First-principles data

La₂MnPt₃Si₄ [P4̄m2] by DFT (r2SCAN) => volume 18.3 Å³ per atom
Ti₃Fe₂Zn [P4/mmm] by DFT (r2SCAN) => volume 14.0 Å³ per atom
AgPuTiS₄ [Imma] by DFT (r2SCAN) => volume 22.4 Å³ per atom
Ba₃PuO₆ [P2₁/c] by DFT (r2SCAN) => volume 18.2 Å³ per atom
SrRuCuGe₂ [I4̄m2] by DFT (r2SCAN) => volume 19.0 Å³ per atom
Ba₂PuHfN₄ [P4mm] by DFT (r2SCAN) => volume 19.1 Å³ per atom
K₃Er₂BiTe₆ [C2/m] by r2SCAN+rVV10 => volume 35.0 Å³ per atom
RaN₂ [C2/c] by DFT (r2SCAN) => volume 20.3 Å³ per atom
Y₃Mg₃PdSi₂ [P6̄2m] by DFT (r2SCAN) => volume 21.5 Å³ per atom
C₁₂H₂₀Cl₂PdS₂ [P1̄] by r2SCAN+rVV10 => volume 9.4 Å³ per atom
Li2SrSiO4 [I-42m] by DFT (r2SCAN) => volume 11.1 Å³ per atom
Ti₅VCo₄ [P4/mmm] by DFT (r2SCAN) => volume 13.7 Å³ per atom
LiTl₃Zr₂S₆ [C2/m] by DFT (r2SCAN) => volume 23.5 Å³ per atom
Pd2PtZn [P4/mmm] by DFT (r2SCAN) => volume 14.6 Å³ per atom
Mg₃Fe₃(AsO₄)₄ [P2₁/c] by r2SCAN+U => volume 12.4 Å³ per atom
Ag₅Au₄Sn [P1̄] by DFT (r2SCAN) => volume 17.9 Å³ per atom
Sr2MgSi2O7 [P21/c] by DFT (r2SCAN) => volume 13.6 Å³ per atom [measured: Sr2MgSi2O7 (P-421m): volume 13.81 Å³/atom (293 K, diffraction)]
BaNiCo3O8 [R-3m] by r2SCAN+U => volume 13.6 Å³ per atom
RuRhSn₄ [I4/mcm] by DFT (r2SCAN) => volume 19.8 Å³ per atom
Ti₂NiN [Cmcm] by DFT (r2SCAN) => volume 11.6 Å³ per atom
LiCdZn₂F₈ [C2/m] by DFT (r2SCAN) => volume 11.9 Å³ per atom
ScFeSi₂ [Pbam] by DFT (r2SCAN) => volume 14.2 Å³ per atom
Y₃Ni₇Si₄ [C2/m] by DFT (r2SCAN) => volume 14.6 Å³ per atom
Ti₄Pt₂Zn₅ [P2/m] by DFT (r2SCAN) => volume 15.5 Å³ per atom